{"compound": "Al2In3PSb4", "space_group": "No. 5", "method": "PBEsol", "V/N [Å³/atom]": 30.2}
{"compound": "BiCu2YO2Se2", "space_group": "No. 35", "system": "P4mm configuration", "method": "r2SCAN", "V/N [Å³/atom]": 16.8}
{"compound": "VZr5C6", "space_group": "C2/m", "method": "PET-MAD-S 1.6 (machine-learned potential)", "V/N [Å³/atom]": 12.4}
{"compound": "In2AsP", "space_group": "No. 8", "method": "r2SCAN", "V/N [Å³/atom]": 27.1}
{"compound": "Ni9ZnSb2", "space_group": "I4/mmm", "system": "I4/mmm order with 56% unlike pairs", "method": "PET-OMat-S (machine-learned potential)", "V/N [Å³/atom]": 12.4}
{"compound": "Lu2SnO", "space_group": "P4/nmm", "method": "PBEsol", "V/N [Å³/atom]": 20.1}
{"compound": "manganous oxide", "space_group": "No. 166", "method": "rigid-ion Morse (force field)", "remark": "doubtful", "V/N [Å³/atom]": 10.9, "experimental value": "MnO (Fm-3m): volume 10.96 Å³/atom (diffraction)"}
{"compound": "PtPdGe2Si2", "space_group": "R-3m", "method": "MACE-MPA-0 (machine-learned potential)", "V/N [Å³/atom]": 17.6}
{"compound": "Ga2AgPSe2", "space_group": "No. 119", "method": "PBEsol", "V/N [Å³/atom]": 22.8}
{"compound": "Co3Sc2Si", "space_group": "No. 194", "method": "SOGGA", "V/N [Å³/atom]": 13.0, "experimental value": "volume 13.96 Å³/atom (diffraction)"}
{"compound": "WHfN", "space_group": "No. 129", "method": "BEEF-vdW", "V/N [Å³/atom]": 13.4}
{"compound": "Lu3CP", "space_group": "No. 63", "method": "PBEsol", "V/N [Å³/atom]": 18.4}
{"compound": "Co2FeGe", "space_group": "No. 123", "system": "+0.8% equibiaxial strain in (001)", "method": "PBEsol", "V/N [Å³/atom]": 11.4}
{"compound": "molybdenum(VI) fluoride", "space_group": "No. 229", "system": "6 GPa", "method": "r²SCAN+D3(BJ)", "V/N [Å³/atom]": 14.6, "experimental value": "MoF6 (Pnma) at ambient pressure: volume 14.16 Å³/atom (diffraction)"}
{"compound": "CdZnTe2", "space_group": "P3m1", "method": "HSE06", "V/N [Å³/atom]": 32.1}
{"compound": "C3H5N9", "space_group": "No. 2", "system": "+2% equibiaxial strain in (001)", "method": "rVV10", "V/N [Å³/atom]": 9.9, "experimental value": "unstrained C3H5N9 (P-1): volume 9.92 Å³/atom (150 K, diffraction)"}
{"compound": "beta-manganese(II) pyrovanadate", "system": "-2.4% equibiaxial strain in (001)", "method": "MN15", "V/N [Å³/atom]": 12.4, "experimental value": "unstrained Mn2V2O7 (C2/m): volume 12.85 Å³/atom (diffraction)"}
{"compound": "15R-ZnS", "space_group": "R3m", "system": "-1.5% uniaxial strain along [0001]", "method": "HSE06", "V/N [Å³/atom]": 19.9, "experimental value": "unstrained ZnS (15-layer polytype, R3m): volume 19.85 Å³/atom (diffraction)"}
{"compound": "Ag5PO4F2", "space_group": "No. 38", "system": "-1.5% [100] uniaxial strain", "method": "r2SCAN", "V/N [Å³/atom]": 13.8}
{"compound": "C2H4N2O2", "space_group": "No. 14", "system": "3 GPa", "method": "r²SCAN+D3(BJ)", "V/N [Å³/atom]": 7.7, "experimental value": "C2H4N2O2 (P21/c) at ambient pressure: volume 8.97 Å³/atom (100 K, diffraction)"}
{"compound": "Be2STe", "space_group": "I-42d", "method": "MACE-MPA-0 (machine-learned potential)", "V/N [Å³/atom]": 18.8}
{"compound": "Li8Ge", "space_group": "I4/mmm", "method": "r2SCAN", "remark": "doubtful", "V/N [Å³/atom]": 17.6}
{"compound": "Zn4LiAs3", "space_group": "No. 166", "method": "PET-OMAD-S (machine-learned potential)", "V/N [Å³/atom]": 18.5}
{"compound": "C54 titanium digermanide", "space_group": "No. 70", "system": "+3% [100] uniaxial strain", "method": "SevenNet-0 (machine-learned potential)", "V/N [Å³/atom]": 16.3, "experimental value": "unstrained TiGe2 (Fddd): volume 15.97 Å³/atom (diffraction)"}